Formula  Symmetry  Case  Method  Remark  Maximum site-projected spin moment [μ_B]  lab value
Sn3V2S10  C2/m, No. 12  two-dimensional (2D) nanosheet, 1 layer  r2SCAN+D3(BJ)  -  1.086  -
GaHfF5  C2/c, No. 15  substitutional niobium on the hafnium site, 1 in 4  DD-RSH-CAM  doubtful: differences from other cells or methods may come from unequal k-meshes, smearings or other settings  0.566  -
alpha-TeVO4  P2_1/c, No. 14  -  optPBE-vdW  -  0.983  -
FeB2O4  C2/c, No. 15  -  PBEsol+U  not the ground state  3.747  -
MoVF6  R-3, No. 148  (10-10) face, 7.4 Å film  r2SCAN+rVV10  -  1.963  -
RuNa4H6  R-3c, No. 167  substitutional rhenium on the ruthenium site, 1 in 4  r²SCAN  doubtful  0.441  -
VCdNaO4  Cmcm, No. 63  substitutional chlorine on the oxygen site (2-fold site), 1 in 16  GGA-PBEsol  doubtful: differences from other cells or methods may come from unequal k-meshes, smearings or other settings  0.630  -
Sr3Fe3Si2NbO14  P321, No. 150  -  r²SCAN  not the ground state  3.886  ordered moment 3.87 μB (for Fe, 1.8 K, neutron powder diffraction)
CoMg3Ca4S8  Fmm2, No. 42  -  GGA-PBEsol  -  0.854  -
ReCs3O4  Imm2, No. 44  substitutional arsenic on the oxygen site (5-fold site), 25% As  HSEsol  doubtful: differences from other cells or methods may come from unequal k-meshes, smearings or other settings  0.416  -
NiRhF6  R-3  (10-10) surface, 4.3 Å film  r2SCAN+rVV10  -  1.884  -
Sr2MnBiO6  C2/m  -  HSE  -  3.241  -
NiCs2Br5  I4mm, No. 107  (100) face, 7.5 Å film  HSE  -  1.130  -
ScCoPdAl  F-43m  (110) surface, 6.5 Å film  GGA-PBEsol  doubtful  0.376  -
RuLa2BaO6  R-3, No. 148  -  GAM  -  1.564  -
Fe3O4  I4_1/amd, No. 141  -  HSE12  -  4.084  Fe3O4 (Fd-3m): ordered moment 3.7 μB (powder, for Fe, 298 K, B (octahedral) site, room temperature uncertain)